First-principles data

Task: estimate the r2SCAN result for D022 vanadium trialuminide.
Answer: a-axis lattice constant 3.744 Å and c lattice constant 8.240 Å
As measured, it has a = 3.78, c = 8.321 Å (D022).

Task: estimate the PBE+D3 result for GaV4S8 (gallium vanadium sulfide) (space group F-43m, cubic).
Answer: a-axis lattice constant 9.533 Å
Measurements on GaV4S8 (F-43m) find a = 9.661 Å (diffraction).